- Zn3CdO4 in Pmmm: HSE06 hybrid DFT calculated Eg (direct) 1.819 eV [experiment: Zn3CdO4 (alloy, P63mc): band gap = 2.46 eV (film, near-band-edge luminescence)]
- KSnFI2 in P21/m, ε_biax = +3% in the (001) plane, all other strains zero: PBEsol+D3 calculated Eg (direct) 2.458 eV
- GeAsSe in Pnna, -3% biaxial strain parallel to (001): rVV10 calculated Eg (direct) 1.347 eV
- α-Ga2O3 in R-3c, ε_biax = -3.6% in the (10-10) plane, all other strains zero: HSE06 hybrid DFT calculated Eg (direct) 5.681 eV [experiment: unstrained Ga2O3 (corundum, R-3c): smallest direct gap = 5.32 eV]
- scheelite-type ZrSiO4, +1.6% biaxial strain parallel to (001): HSE06 hybrid DFT calculated Eg (direct) 5.968 eV, E_strain 7.713 meV per atom, average of the two in-plane principal stresses (tension taken as positive) 7.736 GPa
- KAgF6 in R-3m, P = 4.5 GPa: HSE06 hybrid DFT calculated Eg (direct) 3.346 eV
- Tl2AlH5 in P4/mmm: HLE16 calculated Eg (direct) 2.068 eV
- YScIn2N4 in P4mm: DFT-LDA calculated Eg (direct) 0.584 eV
- RbSnSb in R3m: HSE06 hybrid DFT calculated Eg (direct) 0.736 eV, hole eff. mass (directional harmonic avg.) 0.264 m_0
- Cd2Zn4S3Se3 in P3m1, +1% biaxial strain parallel to (10-10): DFT-LDA calculated Eg (direct) 0.504 eV
- CaHfSe3 in P-1: DD-r2SCANH calculated Eg (direct) 1.294 eV
- YLiO2 in R-3m: HSE06 hybrid DFT calculated Eg (direct) 4.991 eV, median photon energy of the optical transitions 10.84 eV